First-principles data

r²SCAN+D3(BJ) gives InSbSTe$_2$ (space group C2/m, no. 12) a volume per atom of 29 A^3/atom.
r²SCAN+D3(BJ) gives TiZr$_2$Se$_3$S$_3$ (space group P1, no. 1) a volume per atom of 23 A^3/atom.
DFT (LDA) gives Sn3GeSe4 (space group Pm) a volume per atom of 25 A^3/atom.
rVV10 gives SBr (space group Aea2) (at 6 GPa) a volume per atom of 23 A^3/atom. When SBr (Aea2) at ambient pressure is measured, the volume is 30.02 Å³/atom (diffraction).
DFT-r2SCAN predicts that Au$_2$In$_3$ (space group P$\bar{3}$m1, no. 164) has a volume per atom of 23 A^3/atom.
WC predicts that W$_4$TiN$_5$ (space group P$\bar{6}$m2, no. 187) has a volume per atom of 10 A^3/atom.
DFT (LDA) predicts that Ca4AsSeSCl (space group I-4m2) has a volume per atom of 24 A^3/atom.
DFT-PBEsol gives PtSbTe (space group Pmn2$_1$, no. 31) a volume per atom of 25 A^3/atom.
DFT-HSE06 gives CsNdS2 (space group P63/mmc) a volume per atom of 31 A^3/atom.
DFT-r2SCAN predicts that KBiO$_2$ (space group C2/c, no. 15) has a volume per atom of 19 A^3/atom. Measurements on KBiO2 (C2/c) find a volume of 18.92 Å³/atom (diffraction).
r²SCAN+rVV10 predicts that AlPO$_4$ (space group I$\bar{4}$, no. 82) has a volume per atom of 15 A^3/atom. Measurements on AlPO4 (I-4) find a volume of 12.94 Å³/atom (diffraction).
DFT-PBEsol gives BaSr$_3$O$_4$ (space group Pm$\bar{3}$m, no. 221) (under biaxial strain of -2% in the (001) plane) a volume per atom of 17 A^3/atom.
DFT-r2SCAN predicts that Sc2TiZnN (space group P4/mmm) has a volume per atom of 16 A^3/atom.
MS-PBEl predicts that WCdInF$_6$ (space group P312, no. 149) (remark: doubtful: it relaxed to a cell whose proportions differ from the given one's by over 8%) has a volume per atom of 24 A^3/atom.
DFT-r2SCAN gives NiP$_2$ (space group Pnnm, no. 58) a volume per atom of 14 A^3/atom. In the lab, NiP2 (C2/c) shows a volume of 14.50 Å³/atom (diffraction).
DFT-PBEsol gives BeHgMgSe$_3$ (space group Imm2, no. 44) a volume per atom of 24 A^3/atom.
MS2 gives BaGeSb (space group P$\bar{6}$m2, no. 187) a volume per atom of 32 A^3/atom.
PET-OMat-S (machine-learned potential) predicts that TiNbSnC (space group P$\bar{3}$m1, no. 164) has a volume per atom of 16 A^3/atom.
PET-OMAD-S (machine-learned potential) predicts that stannite-type Cu$_2$CdSnTe$_4$ has a volume per atom of 30 A^3/atom.
PET-OMAD-S (machine-learned potential) gives PbMg$_4$Te$_3$Se$_2$ (space group C2/m, no. 12) a volume per atom of 25 A^3/atom.
DFT-r2SCAN predicts that RaSrF2 (space group R-3m) has a volume per atom of 30 A^3/atom.
optPBE-vdW gives BeCu$_2$SiSe$_4$ (space group I$\bar{4}$2m, no. 121) a volume per atom of 21 A^3/atom.
DFT-PBEsol predicts that CsLiS (space group R$\bar{3}$m, no. 166) has a volume per atom of 30 A^3/atom.
rev-vdW-DF2 predicts that ScCo$_4$Zn (space group F$\bar{4}$3m, no. 216) (uniaxially strained by +4.5% along [111]) has a volume per atom of 13 A^3/atom.
SCAN+rVV10 gives Pb$_5$GeTe$_6$ (space group C2/m, no. 12) a volume per atom of 33 A^3/atom.
DFT-HSE06 gives CaRuO$_4$ (space group I4$_1$/a, no. 88) (under biaxial strain of +0.5% in the (001) plane) a volume per atom of 13 A^3/atom.
r²SCAN+rVV10+SOC gives SnHg$_2$ZnTe$_4$ (space group P$\bar{4}$m2, no. 115) a volume per atom of 35 A^3/atom.
rev-vdW-DF2 gives In2GaNAs2 (space group P3m1) a volume per atom of 22 A^3/atom.
OFR2 predicts that Ba$_2$LaHfO$_6$ (space group C2/m, no. 12) has a volume per atom of 16 A^3/atom.
BLYP gives CaAuPtGe$_2$ (space group I$\bar{4}$m2, no. 119) a volume per atom of 22 A^3/atom.
DFT-r2SCAN gives Y$_3$Zn$_2$CdIn$_6$ (space group C2/m, no. 12) (uniaxially strained by +1% along [010]) a volume per atom of 23 A^3/atom.
DFT-r2SCAN gives Mg$_4$Te$_3$Se (space group P$\bar{4}$3m, no. 215) a volume per atom of 32 A^3/atom.